At the r2SCAN+rVV10 level, Fe2TaAs3 in Pmn21 shows a V/N of 15 A^3/atom.
According to HSE06 hybrid DFT, iron(III) fluoride (FeF3) in Pmma has a V/N of 15 A^3/atom. Measurements on FeF3 (R-3c) find a volume of 12.98 Å³/atom (diffraction).